Fe5Co [Cmmm], (111) surface
functional: r²SCAN
surface energy per unit area: 2.76 J/m2

La₃Tl(100) surface [Pm3̄m, #221]
functional: r²SCAN
surface energy per unit area: 0.77 J/m2

Hf₅Si₃(101̄1) surface [P6₃/mcm, #193]
functional: r²SCAN
vacuum work function: 3.63 eV

C15 CaNi2 [Fd-3m]
functional: r²SCAN+DMFT at 600 K with a fixed double counting, paramagnetic
DMFT gap in the paramagnetic phase: 0.0 eV
DMFT mass enhancement 1/Z: 1.41
observed: band gap = 0 eV (a metal, no gap)

NbV₂C(130) surface [Cmcm, #63]
functional: r²SCAN
vacuum work function: 4.40 eV

LiMo₂O₄ [Imma, #74]
functional: r²SCAN+U
atomic volume: 11.9 A^3/atom

Mn3Fe5 [Pmm2]
functional: r²SCAN
ΔH_f: 0.14 eV atom⁻¹

AlSI [P21/m], (102) surface
functional: r²SCAN
surface energy per unit area: 0.04 J/m2

MgSnO₃ (magnesium metastannate) [Pm3̄m, #221]
functional: r²SCAN
ρ_calc: 5.03 g/cm3
energy above the convex hull of competing phases: 670 meV atom⁻¹
cohesive energy: 4.32 eV atom⁻¹

Er2Fe2Ge2C [C2/m]
functional: r²SCAN
atomic volume: 16.1 A^3/atom

B₄C (tetraboron carbide) [Cm, #8]
functional: r²SCAN+rVV10
theoretical VBM–CBM gap: 3.19 eV
observed: B4C (rhombohedral, R-3m): band gap = 2.1 eV (298 K, listed as direct)

BaSr4O5 [C2/m]
functional: diffusion Monte Carlo on cohesion (with LDA's fixed nodes)
DMC atomization energy per atom: 5.13 eV atom⁻¹

Cd4MnTe5 [I-4m2]
functional: r²SCAN+rVV10
ΔH_f: -0.52 eV atom⁻¹

TaAg2 [P6/mmm], (21-30) surface
functional: r²SCAN
surface energy per unit area: 1.81 J/m2

orthorhombic lanthanum scandium oxide [Pnma, #62], start: HSE06
functional: G₀W₀@HSE06 (with r²SCAN's spin-orbit coupling added)
smallest direct quasiparticle gap from G0W0 on top of HSE06, including SOC: 7.12 eV
smallest vertical gap relative to the band gap E_g, both from HSE06-based G₀W₀ with spin-orbit effects included: 0.00 eV

Au₃PSe₄(010) surface [Pmn2₁, #31]
functional: r²SCAN
remark: perhaps lowered by a distortion
surface energy per unit area: 0.06 J/m2